We ran PBEsol on wurtzite SiGe (space group P63mc) and found that its bulk modulus K is 82 GPa.
We ran SevenNet-l3i5 (machine-learned potential) on hexagonal cadmium(II) telluride and found that its bulk modulus K is 37 GPa. Experimentally, CdTe (F-43m) has a bulk modulus of 42.4 GPa.
We ran PET-OMat-S (machine-learned potential) on orthorhombic NbTa$_2$MnO$_8$ (space group Imm2) (remark: not the ground state) and found that its bulk modulus K is 189 GPa.
When tetragonal SnInAg$_6$ (space group P4/mmm) is calculated with PBEsol, the bulk modulus K is 101 GPa.
When trigonal NbMoN (space group P3m1) is calculated with PET-OMat-S (machine-learned potential), the bulk modulus K is 224 GPa.
We ran SevenNet-l3i5 (machine-learned potential) on tetragonal ordered Sn$_{0.25}$Ge$_{0.75}$ (space group P$\bar{4}$m2) and found that its bulk modulus K is 56 GPa.
We ran PET-OMat-S (machine-learned potential) on trigonal B$_2$AlAsSb$_2$ (space group P3m1) and found that its bulk modulus K is 83 GPa.
We ran revPBE on hexagonal tantalum(IV) carbide (space group P6$_3$/mmc) (optimized from the NiAs prototype) and found that its bulk modulus K is 296 GPa. In the lab, TaC (rock salt, Fm-3m) shows a bulk modulus of 283 GPa (single crystal, from measured single-crystal elastic constants).
We ran GFN1-xTB (tight binding) on CuAu-ordered GaP$_{0.5}$As$_{0.5}$ and found that its bulk modulus K is 63 GPa.
We ran PBE on B2 nickel monoaluminide (at the lattice parameters of IrAl) and found that its bulk modulus K is 87 GPa. Measurements on unstrained NiAl (Pm-3m) find a bulk modulus of 166 GPa.
We ran LDA on cubic AlRu$_3$ (space group Fm$\bar{3}$m) (at the lattice parameters of Cu$_3$Al) and found that its bulk modulus K is 502 GPa.
When cubic In$_3$La (space group Pm$\bar{3}$m) is calculated with PBEsol, the bulk modulus K is 59 GPa.
When rhombohedral Cr$_6$PGe$_5$ (space group R32) is calculated with SevenNet-l3i5 (machine-learned potential) (remark: doubtful: it relaxed to a cell whose proportions differ from the given one's by over 8%), the bulk modulus K is 72 GPa.
When Co2Ni5 (space group Immm) is calculated with MEAM (force field), the bulk modulus K is 197 GPa.
When trigonal Ni$_5$Co$_6$Ru$_3$ (space group P3m1) is calculated with SevenNet-0 (machine-learned potential), the bulk modulus K is 220 GPa.
When monoclinic Sc$_2$SiGeO$_7$ (space group Cm) is calculated with MACE-MPA-0+D3(BJ) (machine-learned potential), the bulk modulus K is 148 GPa.
We ran PBEsol on CoF2 (space group P42/mnm) and found that its bulk modulus K is 118 GPa. When it is measured, the bulk modulus is 110.41 GPa (rutile, 298 K, adiabatic, Hill average from single-crystal elastic constants, ultrasonic pulse).
When rock salt titanium(III) nitride is calculated with r2SCAN, the bulk modulus K is 297 GPa. Experiment gives it a bulk modulus of 325 GPa (cubic).
When cubic scandium(III) fluoride is calculated with PBE, the bulk modulus K is 90 GPa. Experimentally, it has a bulk modulus of 60 GPa (powder, high-pressure diffraction in silicone oil).
We ran PBE on ZnTe (space group F-43m) and found that its bulk modulus K is 43 GPa. Experiment gives it a bulk modulus of 51 GPa.
We ran PET-OMat-S (machine-learned potential) on monoclinic Mn$_2$SrO$_4$ (space group C2/c) and found that its bulk modulus K is 99 GPa.
When Sr (space group Im-3m) is calculated with WC, the bulk modulus K is 15 GPa. Experimentally, Sr (Fm-3m) has a bulk modulus of 11.6 GPa (298 K, isothermal).
When rhombohedral Fe$_2$LaAlO$_6$ (space group R3) is calculated with PET-OMat-S (machine-learned potential), the bulk modulus K is 155 GPa.
We ran PET-MAD-S 1.6 (machine-learned potential) on cubic Si$_7$C (space group P$\bar{4}$3m) and found that its bulk modulus K is 106 GPa.
We ran PET-OMat-S (machine-learned potential) on CuAu-ordered In$_{0.5}$Ga$_{0.5}$P and found that its bulk modulus K is 67 GPa.
When trigonal Zn$_2$Hg$_3$CdS$_6$ (space group P3m1) is calculated with PET-MAD-S 1.6 (machine-learned potential), the bulk modulus K is 61 GPa.
When trigonal ordered Cd$_{0.75}$Hg$_{0.25}$S$_{0.75}$Se$_{0.25}$ (space group P3m1) is calculated with PBE, the bulk modulus K is 50 GPa.
When CuAgCl2 (space group P4/mmm) is calculated with PET-MAD-S 1.6 (machine-learned potential), the bulk modulus K is 53 GPa.
When Al2TeSe (space group R3m) is calculated with rVV10, the bulk modulus K is 28 GPa.
When rhombohedral Sn$_3$Hf$_3$N$_8$ (space group R3) is calculated with PBEsol, the bulk modulus K is 112 GPa.
We ran PBEsol on tetragonal zirconium(IV) oxide (space group P4$_2$/nmc) and found that its bulk modulus K is 191 GPa. Experimentally, ZrO2 (P21/c) has a bulk modulus of 187 GPa (single crystal, average of single-crystal elastic constants from Brillouin scattering).
When trigonal CuNiIr (space group P3m1) is calculated with PET-OMat-S (machine-learned potential), the bulk modulus K is 212 GPa.